Computed values

We ran DFT (r2SCAN) on trigonal ScMg2Ge2 in P-3m1, no. 164 and found that its heat of formation is -0.45 eV/atom.

When GaAlP2 in P-4m2 is calculated with r²SCAN+rVV10, the heat of formation is -0.62 eV/atom.

When orthorhombic Pt3Cu4Zn in Pmmm, no. 47 is calculated with DFT (r2SCAN), the heat of formation is -0.27 eV/atom.

We ran r²SCAN+rVV10 on monoclinic C8N2F4 in C2, no. 5 and found that its heat of formation is -0.31 eV/atom.

We ran DFT (r2SCAN) on chalcopyrite TlCuS2 in I-42d and found that its heat of formation is -0.32 eV/atom. In experiments on it, the formation enthalpy is -98.61 kJ/mol (298 K, EMF with liquid electrolyte).

When Cu2GaAlTe4 in I-4 is calculated with HSE06+D3, the heat of formation is -0.38 eV/atom.

When M'-lutetium tantalate in P2/c, no. 13 is calculated with DFT (r2SCAN), the heat of formation is -3.52 eV/atom.

We ran DFT (r2SCAN) on triclinic Sr3Bi2Nb3O14 in P-1, no. 2 and found that its heat of formation is -2.60 eV/atom.

We ran r²SCAN+D4 on Li5BiS4 in Immm and found that its heat of formation is -1.20 eV/atom.

When orthorhombic YAgAl2 in Cmcm, no. 63 is calculated with DFT (r2SCAN), the heat of formation is -0.43 eV/atom.

When gamma-iron oxyhydroxide in Cmc21, no. 36 is calculated with r²SCAN+U, the heat of formation is -1.46 eV/atom. When it is measured, the formation enthalpy is -549.6 kJ/mol (at 298 K, by acid-solution calorimetry).

When Zr2Ag in I4/mmm is calculated with DFT (r2SCAN), the heat of formation is -0.10 eV/atom.

We ran r²SCAN+rVV10 on rhombohedral Te4O9 in R-3, no. 148 and found that its heat of formation is -1.12 eV/atom.

We ran DFT (r2SCAN) on rhombohedral Sr3Rh2 in R-3, no. 148 and found that its heat of formation is -0.16 eV/atom.

We ran r²SCANh on trigonal Sc2In4O9 in P-3c1, no. 165 and found that its heat of formation is -2.50 eV/atom.

When K2Sc3Te6 in C2/m is calculated with r²SCAN+rVV10, the heat of formation is -1.37 eV/atom.

When tetragonal MgZr3Pd12 in P4/mmm, no. 123 is calculated with DFT (r2SCAN), the heat of formation is -0.78 eV/atom.

We ran r²SCAN+U+rVV10 on triclinic FeVMoO7 in P-1, no. 2 and found that its heat of formation is -1.97 eV/atom.

We ran hybrid DFT (HSE06) on orthorhombic SrB4O7 (strontium tetraborate) in Pmn21, no. 31 and found that its heat of formation is -2.73 eV/atom. In the lab, it shows a formation enthalpy of -3332.6 kJ/mol (orthorhombic, 298 K).

We ran DFT (r2SCAN) on PtTl2 in I4/mcm and found that its heat of formation is -0.10 eV/atom.

We ran rev-vdW-DF2 on trigonal SiTe (silicon monotelluride) in P-3m1, no. 164 and found that its heat of formation is 0.07 eV/atom.

When rhombohedral ordered CdTe0.8S0.2 in R3m, no. 160 is calculated with r²SCAN+rVV10, the heat of formation is -0.54 eV/atom.

We ran optB86b-vdW on monoclinic Bi3Se4Br in C2/m, no. 12 and found that its heat of formation is -0.44 eV/atom.

When trigonal NaAlPH in P3m1, no. 156 is calculated with r²SCAN+rVV10, the heat of formation is -0.56 eV/atom.